First-principles data

ScIn2GaN4 in C2/m, +3% biaxial strain in the (010) plane, other dimensions held
functional: PBEsol
remark: doubtful
mean high-frequency relative permittivity: 10.85
directionally averaged long-wavelength refractive index: 3.293

La2Sc2Sn2N in I4/mmm, no. 139
functional: HSE06
average DOS within approximately ±0.2 eV of the Fermi level: 0.613 states/eV per atom
modulus of rigidity (Hill average): 50.97 GPa
modulus of elasticity (Hill average): 125.6 GPa
elastic modulus C11: 148.6 GPa
elastic modulus C12: 64.06 GPa
elastic modulus C13: 32.47 GPa

Ca2Pb3Bi2O2 in P-4m2, no. 115
functional: r2SCAN
remark: doubtful
minimum optical phonon frequency ω_min at the Γ point (imaginary modes negative): 27.02 cm⁻¹

Y2CuAgSe4 in Cm
functional: r2SCAN
density: 5.580 g cm⁻³
mean nearest-neighbour distance: 2.619 Å
a: 15.07 Å
lattice parameter b: 4.140 Å
c: 7.166 Å
lattice angle β of the conventional cell: 117.7 °

SrCaZn2Te2O10 in C2
functional: PBEsol
volume per atom: 13.3 Å3/atom

zincblende boron monophosphide, under +1.5% shear between [110] and [001]
functional: HSE06
remark: without LO-TO splitting
top zone-centre optical mode: 851 cm⁻¹
observed: unstrained BP (zinc blende, F-43m): highest zone-centre phonon = 794 cm⁻¹ (300 K, Raman scattering)

Pt2MgGa in P4/mmm, no. 123
functional: PBEsol
bulk modulus K: 161 GPa

HfSc2Mn3Ge3 in Amm2, no. 38
functional: HSE06
average DOS within approximately ±0.4 eV of the Fermi level: 0.327 states/eV per atom
spin polarisation in the vicinity of the Fermi level: -62.77 %
largest local magnetic moment (spin contribution): 4.100 μ_B
formation energy referenced to the P-62m phases of ScMnGe and HfMnGe: 2.857 meV/atom